First-principles data

| formula | space group | system | theory | magnetization M [Bohr magnetons per atom] | measured |
|---|---|---|---|---|---|
| Zn7Fe | Fm-3m | - | WC | 0.2 | - |
| CrFrF6 | R-3m | FM ordering | DFT-r2SCAN | 0.1 | - |
| alpha-Co | P6_3/mmc | parallel magnetic moments | DFT-r2SCAN | 1.8 | Co (P63/mmc): saturation moment per atom 1.7 μB (bulk) |
| AlRu3Co4 | Cm | - | TM | 0.7 | - |
| PtNi5Fe4 | Amm2 | - | DFT-HSE06 | 1.6 | - |
| Mn2UGe2 | I4/mmm | under biaxial strain of +2.4% in the (001) plane | HISS | 2.3 | unstrained Mn2UGe2 (I4/mmm): saturation moment per atom 1.23 μB (single crystal, pulsed-field magnetisation along the easy c axis) |
| Ni9Co2As | P4/mmm | under biaxial strain of -2.4% in the (001) plane | PBEsol+SOC | 0.6 | - |
| MnCu2GeS4 | I-42m | under biaxial strain of -1% in the (001) plane | DFT-r2SCAN | 0.6 | - |
| SnAu2U | R-3m | - | DFT (LDA) | 0.0 | - |
| wolframite WNiO4 | - | under biaxial strain of -1% in the (010) plane | DFT-HSE06 | 0.3 | - |
| CoCaF5 | Immm | - | DFT-HSE06 | 0.0 | - |
| cubic CuZrF6 | Fm-3m | - | DFT-PBEsol | 0.1 | - |
| PbCoMn2 | F-43m | - | SOGGA | 1.8 | - |
| Ni2RhCr | F222 | under biaxial strain of -1.2% in the (001) plane | mBEEF | 0.2 | - |
| Ni7Rh | Fm-3m | under biaxial strain of -2.4% in the (001) plane | DFT-HSE06 | 0.9 | - |
| Fe3S4 | R-3m | - | r2SCAN+rVV10 | 0.9 | Fe3S4 (Fd-3m): saturation moment per atom 0.5343 μB (powder, 5 K, magnetometry) |